Cu2GeSe3 (Cc), (010) surface, 17.9 Å film / DFT (PBE) / EA: 4.71 eV
GeNiRu3Si (#31) / MACE-MPA-0 (machine-learned potential) / B0: 237 GPa
Mg3O7Zn4 (#160), neutral magnesium vacancy defect (site 2 of 3), 42 atoms per supercell / PBE+D3 (remark: doubtful: the moment doesn't fit the electron count, so bands are partly filled on this k-mesh) / total magnetic moment per cell: 1.855 Bohr magnetons / largest local magnetic moment (spin contribution): 0.468 Bohr magnetons
GeO8Si2Sn (#5) / MACE-MPA-0 (machine-learned potential) / formation energy: -2.30 eV per atom
GeSb2Sn (#122), (110) face, 11.5 Å thick layer / DFT-LDA (remark: doubtful: it includes the strain energy of another functional's geometry) / surface energy σ: 0.42 J m⁻²
Al2AsP (#160), neutral arsenic-on-aluminum antisite (next to 1 As and 3 P), 28 atoms per supercell / HSE06@PBE / computed gap between the highest occupied and lowest unoccupied levels: 0.922 eV
SeTeZr (#187), substitutional arsenic impurity at the selenium site, substitution level 1/8 / PBE+D3(BJ) / lattice constant a: 3.805 Å / unit-cell parameter c: 13.02 Å / average distance from the dopant site to its 3 nearest neighbors: 2.637 Å / volumetric strain based on volume per atom: 2.270 %
rocksalt PbSe (#225), (001) face, 6.1 Å thick layer / HSE06@PBE / computed band gap: 1.60 eV [measured: bulk PbSe (Fm-3m): band gap = 0.26 eV (295 K, optical absorption edge)]